nabimusaite (KCa12Si4O18(SO4)2F): calculated and measured properties

Volume
- calculated, r²SCAN: 13.26 Å³/atom
- lab: 13.40 Å³/atom (diffraction)

Density
- calculated, r²SCAN: 3.08 g/cm³
- lab: 2.92 g/cm³ (nabimusaite, trigonal, directly measured)